formula & symmetry & measured & method & result \\
\hline
hexagonal RbBr & P6_3/mmc, #194 & RbBr (rocksalt, Fm-3m): band gap 7.4 eV & HSE06 & calculated smallest direct gap 5.47 eV \\
tetragonal Zr2CuSb3(001) surface & P-4m2, #115 & - & r2SCAN & surface formation energy 0.68 J/m^2 \\
TlAl3Te5 & Cmc21 & - & HSE06 & calculated smallest direct gap 1.82 eV \\
CdC2O4 & P21/c & - & HSE06 & calculated band gap 5.23 eV \\
AsTeS & P21/c & - & r2SCAN+D4 & calculated band gap 0.58 eV \\
Ba2US6 & P42/nmc & - & PBE & formation energy per atom -1.48 eV/atom \\
rhombohedral Sm & - & volume 33.12 Å³/atom (diffraction) & optB86b-vdW & atomic volume 32.4 Å³ per atom \\
orthorhombic IrIn4 & Cmmm, #65 & - & r2SCAN & D_calc 9.39 g/cm³; E_coh 3.46 eV/atom; DOS at the Fermi level 0.39 per eV per atom \\
TlY2Cl7 & Cmmm & - & HSE06 & calculated band gap 5.10 eV \\
CaYTl & P63/mmc & - & r2SCAN & shear modulus μ 26.1 GPa; modulus of elasticity in tension 66 GPa \\
monoclinic Fe3Se4 & C2/m, #12 & ordered moment 2.89 μB (monoclinic, pseudo NiAs type, powder, for Fe, 4.2 K, Fe(1) site, 2(c), neutron diffraction), saturation magnetisation 0.101 T (monoclinic, NiAs type with ordered vacancies, single crystal, 90 K, torque) & r2SCAN & maximum local magnetic moment 3.27 μB; magnetization 0.00 T; unsigned degree of spin polarisation at E_F 0.0 %; energetic preference for ferromagnetism over the lowest-lying alternative ordering -162 meV per magnetic atom \\
Mn2O3 & C2/c & - & r2SCAN+U+rVV10 & signed distance to the hull of all other phases (positive above) 32 meV/atom \\